GGA-PBEsol predicts that the (001) surface of B20 NiSi [P213] (4.5 Å film) has an average distance from each atom to its closest neighbor of 2.270 Å, a slab thickness between the outermost nuclei of 2.816 Å and a minimum atomic pair distance r_min of 2.252 Å. GGA-PBE predicts that the (11-20) TiHfCN surface [R3m] (9.5-Å-thick slab) has an average distance from each atom to its closest neighbor of 2.099 Å, a slab thickness between the outermost nuclei of 7.894 Å and a minimum atomic pair distance r_min of 2.003 Å. HSE06 gives a neutral In vacancy (VIn) in ordered InP0.5As0.5 [P-4m2] (cell size N_atoms = 32) (remark: doubtful: the step to a band edge, which was taken from another method's bands, may not hold here) a calculated widest band gap in the vicinity of the Fermi level of 0.424 eV and a calculated energy gap between occupied and unoccupied states of 0.000 eV. GGA-PBE predicts that SrTiO3 [R3m] has a mean atomic volume of 12.3 Å3/atom. Measurements on SrTiO3 (Pm-3m) find a volume of 11.91 Å³/atom (diffraction). GGA-PBEsol predicts that a substitutional Sn impurity at the Ga site (SnGa) in beta-GaN (sublattice concentration 1/16) has a substitution energy E_sub of 2.73 eV. PBE+D3(BJ) gives ordered GaSe0.25S0.75 [P3m1] a lattice parameter a of 3.652 Å and a unit-cell edge length c of 15.59 Å. GGA-PBE predicts that the (11-20) ordered Sn0.5Ge0.5 surface [P3m1] (8.6 Å layer with hydrogen surface passivation) has a calculated energy gap of 0.73 eV. LDA gives In6PAs4Sb [R3] a calculated energy gap between occupied and unoccupied states of 0.000 eV. WC predicts that the (110) surface of BaCa [Pm-3m] (19.6 Å film) has a work function of 1.08 eV. GGA-PBE gives a substitutional Ge impurity at the P site (GeP) in Al4P3N [P-43m] (sublattice concentration 1/12) (remark: doubtful) a total magnetic moment per cell of 0.969 Bohr magnetons. GGA-PBEsol gives CaCdBi4O12 [Pm] a mean atomic volume of 14.3 Å3/atom. EAM (force field) predicts that the (010) CoPdNi2 surface [C2/m] (6.5-Å-thick slab) has a surface energy γ of 1.93 J/m2.